{"compound": "ScZrCoSi2", "space_group": "C2/m", "method": "GGA-PBEsol", "density of states N(E) averaged over approximately E_F ± 0.2 eV [states/eV per atom]": 0.553, "polycrystalline shear modulus in the Voigt-Reuss-Hill approximation [GPa]": 98.48, "E_VRH [GPa]": 242.7, "Poisson's ratio (Voigt–Reuss–Hill average)": 0.232, "longitudinal acoustic velocity (polycrystalline average) [km s⁻¹]": 7.246, "transverse elastic wave velocity in the polycrystal [km s⁻¹]": 4.280}
{"compound": "VMoO5", "space_group": "Cm", "method": "GGA-PBEsol", "volume [A^3/atom]": 12, "experimental value": "VMoO5 (P4/n): volume 13.30 Å³/atom (diffraction)"}
{"compound": "TaMo3W2Al2", "space_group": "I4mm", "method": "r²SCAN", "ρ [g/cm³]": 11.68, "mean nearest-neighbor separation [Å]": 2.733, "lattice parameter a [Å]": 4.659, "c-axis lattice parameter [Å]": 11.66, "average distance from Ta to its 14 nearest neighbors [Å]": 2.931, "average distance from Mo to its 14 nearest neighbors [Å]": 2.927}
{"compound": "CsNaC2", "space_group": "Pbcm", "system": "neutral hydrogen interstitial defect (H_i), pure-element reservoirs, 32-atom supercell", "method": "HSE", "remark": "doubtful: it includes the strain energy of another functional's geometry", "formation enthalpy [eV]": 1.7}
{"compound": "Pd3Cu2", "space_group": "I4/mmm", "method": "EAM (force field)", "volume [A^3/atom]": 14}
{"compound": "Ba2CaYTe4", "space_group": "P2/m", "system": "zirconium on the yttrium site (ZrY), sublattice concentration 1/4", "method": "r²SCAN", "lattice parameter a [Å]": 8.046, "unit-cell edge length b [Å]": 4.621, "c-axis lattice parameter [Å]": 8.199, "⟨d⟩ from the doped site to its 6 NNs [Å]": 3.078, "ΔV/V (per-atom volumes) [%]": -1.067}
{"compound": "CoNiCu6", "space_group": "P3m1", "system": "(11-20) surface, 6.2 Å film", "method": "HSE", "vacuum work function [eV]": 4.2}
{"compound": "K2NiF4-type dicalcium silicate", "system": "(0 0 1)-oriented surface, 11.6-Å-thick slab", "method": "GGA-PBEsol", "ionization potential (IP) [eV]": 4.1}
{"compound": "Ag2CuAl2", "space_group": "Imm2", "system": "(0 1 0)-oriented surface, 7.5-Å-thick slab", "method": "SCAN+rVV10", "vacuum work function [eV]": 4.3}
{"compound": "NaScAs2O7", "space_group": "C2", "system": "neutral arsenic vacancy (VAs), supercell of 33 atoms", "method": "GGA-PBEsol", "remark": "doubtful", "calculated maximum bandgap in the neighbourhood of the Fermi energy [eV]": 1.512}
{"compound": "HoMn2Si2", "space_group": "I4/mmm", "method": "rev-vdW-DF2+U", "magnetic moment per atom [μB/atom]": 1.5, "experimental value": "saturation moment per atom 1.33 μB (ThCr2Si2 type, powder, 4.2 K, at 20 kOe, Faraday method)"}
{"compound": "Mg6Pt2Ag", "space_group": "P-3m1", "system": "(10-10)-oriented surface, 4.0-Å-thick slab", "method": "HSE12", "vacuum work function [eV]": 3.1}
{"compound": "MgZn2Se3", "space_group": "I-4m2", "system": "(1 0 0)-oriented surface, 10.1-Å-thick slab", "method": "HSE03", "ionization potential (IP) [eV]": 6.3}
{"compound": "Be2ZnHgS4", "space_group": "Pm", "method": "r²SCAN", "heat of formation [eV atom⁻¹]": -0.9}
{"compound": "HfPt2O6", "space_group": "P-31m", "method": "r²SCAN+D3(BJ)", "harmonic mean of the directional hole effective masses [m₀]": 2.094}
{"compound": "2H-niobium disulfide", "system": "arsenic on the sulfur site (AsS), sublattice concentration 1/16", "method": "r²SCAN", "remark": "doubtful: it includes the strain energy of another functional's geometry", "substitution energy E_sub [eV]": 1.9}
{"compound": "NiGa2Al", "space_group": "Cmcm", "method": "PET-OMat-S (machine-learned potential)", "lowest q = 0 optical phonon frequency ν_opt (minus sign if imaginary) [1/cm]": 91.05}
{"compound": "SrYSb", "space_group": "I4/mmm", "method": "PET-MAD-S 1.6 (machine-learned potential)", "bulk modulus B_0 [GPa]": 40}
{"compound": "Ni5Pd3Cu4Sn4", "space_group": "Pmmm", "method": "MACE-MPA-0 (machine-learned potential)", "transverse elastic wave velocity in the polycrystal [km s⁻¹]": 2.305, "Debye temperature (elastic) [K]": 317.2}
{"compound": "Mn2ZnC", "system": "thin (11-20)-oriented layer, slab thickness of about 8 Å, indexed in the ordered cell, Mn atoms nearest the surface replaced with Cr", "method": "GGA-PBEsol", "magnetic moment per atom [μB/atom]": 0.8}
{"compound": "InGa4As2Sb3", "space_group": "F222", "system": "Ge substituting for Ga (site 2 of 2), 1 in 12", "method": "r²SCAN", "lattice parameter a [Å]": 6.055, "unit-cell edge length b [Å]": 6.055, "c-axis lattice parameter [Å]": 30.26, "⟨d⟩ from the doped site to its 4 NNs [Å]": 2.621, "ΔV/V (per-atom volumes) [%]": 0.841}
{"compound": "stannite copper cadmium germanium selenide", "space_group": "I-42m", "system": "palladium on the germanium site (PdGe), sublattice concentration 1/5", "method": "HSE", "calculated maximum bandgap in the neighbourhood of the Fermi energy [eV]": 0.254, "calculated electronic gap between occupied and empty levels [eV]": 0.053, "experimental value": "undoped Cu2CdGeSe4 (α, stannite type, I-42m): band gap 1.29 eV"}
{"compound": "Cd3ZnSTe3", "space_group": "R3m", "system": "(11-20) surface, 6.6 Å film", "method": "r²SCAN", "ionization potential (IP) [eV]": 5.6}
{"compound": "Ta5W3", "space_group": "P4/mmm", "system": "(1 1 0)-oriented surface, 6.8-Å-thick slab", "method": "r²SCAN", "surface energy σ [J m-2]": 3.0}
{"compound": "V2Ru3Fe3", "space_group": "R3m", "system": "W substituting for V (14-fold site), 1 in 8", "method": "optPBE-vdW", "density of states N(E) averaged over approximately E_F ± 0.4 eV [states/eV per atom]": 0.885, "spin polarization around the Fermi energy [%]": -15.76, "total spin magnetic moment of the cell [Bohr magnetons]": 35.2, "maximum spin magnetic moment on a single atom [Bohr magnetons]": 2.834}
{"compound": "B2 CoAl", "space_group": "Pm-3m", "system": "Li substituting for Co, 1 in 16", "method": "SCAN", "density of states N(E) averaged over approximately E_F ± 0.4 eV [states/eV per atom]": 0.373}
{"compound": "CaMgRu2O6", "space_group": "P312", "method": "HSEsol", "remark": "not the ground state; doubtful", "bulk modulus B_0 [GPa]": 127}
{"compound": "La6Ni4N6SbP3", "space_group": "Amm2", "method": "r²SCAN+rVV10", "remark": "doubtful: it includes the strain energy of another functional's geometry", "heat of formation [eV atom⁻¹]": -1.3}
{"compound": "Ba2IrAuGe", "space_group": "P4/nmm", "system": "(1 1 0)-oriented surface, 8.7-Å-thick slab", "method": "r²SCAN", "vacuum work function [eV]": 2.6}
{"compound": "pyrite-type SnN2", "method": "HSE", "remark": "doubtful", "heat of formation [eV atom⁻¹]": 0.5}
{"compound": "MnIr3", "space_group": "P-6m2", "system": "(11-20) surface, 8.0 Å film", "method": "r²SCAN", "magnetic moment per atom [μB/atom]": 0.8}
{"compound": "Ta3NbN5", "space_group": "Cm", "method": "r²SCAN", "ρ [g/cm³]": 11.59, "mean nearest-neighbor separation [Å]": 2.107, "lattice parameter a [Å]": 9.715, "unit-cell edge length b [Å]": 4.275, "c-axis lattice parameter [Å]": 6.855, "interaxial angle β in the conventional cell [degrees]": 134.7}